Simulation summary

CaNi$_2$ (space group Fd$\bar{3}$m), constrained to the CaPd$_2$ lattice
functional: DFT (PBE)
bulk modulus: 29 GPa

KInSn (space group F-43m)
functional: PET-OMAD-S (machine-learned potential)
bulk modulus: 27 GPa

BVCSn (space group P3m1)
functional: PET-OMat-S (machine-learned potential)
bulk modulus: 90 GPa

Ta$_2$VMn (space group P2/m)
functional: vdW-DF-cx
bulk modulus: 219 GPa

HgClI (space group P-4m2)
functional: PBE+D3(BJ)
bulk modulus: 16 GPa

ScN (space group Fm$\bar{3}$m), constrained to the TiN lattice
functional: revPBE
bulk modulus: 381 GPa
experiment: ScN (Fm-3m): bulk modulus 221 GPa (powder, synchrotron XRD in a diamond anvil cell to 53.9 GPa)

rhombohedral BaTiO$_3$
functional: PET-OMAD-S (machine-learned potential)
bulk modulus: 114 GPa
experiment: bulk modulus 124 GPa (rhombohedral perovskite, 175 K, high-pressure neutron powder diffraction)

Ag11CuSn4 (space group Fmm2)
functional: PET-OMAD-S (machine-learned potential)
bulk modulus: 93 GPa

PtNi$_3$GeSi$_3$ (space group Pm)
functional: PET-OMat-S (machine-learned potential)
bulk modulus: 157 GPa

Zr$_5$TiN$_6$ (space group C2/m)
functional: PET-OMat-S (machine-learned potential)
bulk modulus: 237 GPa

SnSi$_2$C$_3$ (space group P6$_3$mc)
functional: PET-OMat-S (machine-learned potential)
bulk modulus: 169 GPa

fcc Ru
functional: DFT (PBEsol)
bulk modulus: 338 GPa
experiment: Ru (P63/mmc): bulk modulus 320.8 GPa (300 K)

AuAgSn$_2$ (space group P$\bar{3}$m1)
functional: PET-MAD-S 1.6 (machine-learned potential)
bulk modulus: 64 GPa

Si5Ge7 (space group Cm)
functional: MACE-MPA-0 (machine-learned potential)
bulk modulus: 81 GPa

InGa$_2$As$_3$ (space group Imm2)
functional: GFN1-xTB (tight binding)
bulk modulus: 60 GPa

HgTe (space group F-43m)
functional: DFT (PBE)
bulk modulus: 34 GPa
experiment: bulk modulus 42.3 GPa

Sn2CdS3 (space group P-3m1)
functional: SevenNet-l3i5 (machine-learned potential)
bulk modulus: 62 GPa

B2 VMn
functional: DFT (PBE)
bulk modulus: 240 GPa

Cd$_4$Zn$_3$SeTe$_6$ (space group R3m)
functional: PET-MAD-S 1.6 (machine-learned potential)
bulk modulus: 42 GPa

WV$_2$CrN$_4$ (space group P$\bar{3}$m1)
functional: SevenNet-0 (machine-learned potential)
bulk modulus: 281 GPa

ordered W$_{0.5}$Mo$_{0.5}$Al$_5$ (space group P312)
functional: PET-OMat-S (machine-learned potential)
bulk modulus: 143 GPa

Cs$_5$Sr$_2$Bi$_3$ (space group I4/mmm)
functional: PET-OMat-S (machine-learned potential)
bulk modulus: 12 GPa

CdAl2GeO6 (space group R3)
functional: SevenNet-l3i5 (machine-learned potential)
bulk modulus: 188 GPa

Ta$_3$W$_4$Ag (space group Pm)
functional: SevenNet-0 (machine-learned potential)
bulk modulus: 243 GPa

Y$_2$ScInN$_4$ (space group R3m)
functional: DFT (PBEsol)
bulk modulus: 180 GPa

TiMoS$_4$ (space group P$\bar{6}$m2)
functional: PBE+D3(BJ)
bulk modulus: 56 GPa

RbMgF3 (space group Pm-3m), on the lattice of KMgF3
functional: r2SCAN meta-GGA
bulk modulus: 103 GPa

wurtzite Si$_{0.5}$Ge$_{0.5}$
functional: AM05
bulk modulus: 80 GPa

WO$_2$ (space group Pa$\bar{3}$)
functional: r2SCAN meta-GGA
bulk modulus: 315 GPa

In$_4$GeO$_8$ (space group C2/m)
functional: SevenNet-l3i5+D3(BJ) (machine-learned potential)
bulk modulus: 70 GPa

ordered K$_{0.4}$Na$_{0.6}$F (space group I4/mmm)
functional: DFT (PBEsol)
bulk modulus: 38 GPa

Sr2BiTaO6 (space group R-3)
functional: SevenNet-0 (machine-learned potential)
bulk modulus: 128 GPa